Calculated properties

Calculations on ZnSnO3 [C2/m] with PET-MAD-S 1.6 (machine-learned potential) yield a volume of 12.2 Å³ per atom.
Calculations on ordered ZnSe0.25S0.75 [P-43m] with DFT-PBEsol yield a volume of 20.5 Å³ per atom.
With DFT-PBEsol, we obtain for BaGa2Au3 [P-3m1] a volume of 22.0 Å³ per atom.
Calculations on InGaAs2 [Pmn21] with DFT-PBEsol yield a volume of 25.4 Å³ per atom.
With CHGNet 0.3.0 (machine-learned potential), we obtain for hcp Tl a volume of 31.5 Å³ per atom. Measurements on it find a volume of 28.04 Å³/atom (5 K, diffraction).
With DFT-r2SCAN, we obtain for TiGa3 [Pm-3m] a volume of 15.4 Å³ per atom. In experiments on TiGa3 (I4/mmm), the volume is 15.75 Å³/atom (diffraction).
Calculations on ordered Al0.5In0.5P [P-4m2] with CHGNet 0.3.0 (machine-learned potential) yield a volume of 23.0 Å³ per atom.
Calculations on AgPb3 [Fm-3m] with DFT (LDA) yield a volume of 26.0 Å³ per atom.
Calculations on Al3B5N8 [Cm] with PET-OMat-S (machine-learned potential) yield a volume of 7.7 Å³ per atom.
Calculations on WN [P6_3mc] with DFT-PBE yield a volume of 11.9 Å³ per atom. In the lab, WN (P-6m2) shows a volume of 10.23 Å³/atom (diffraction).
With DFT-PBE, we obtain for Ga4P3N [P-43m] a volume of 18.3 Å³ per atom.
Calculations on InBAs2 [R3m] with DFT-PBEsol yield a volume of 20.3 Å³ per atom.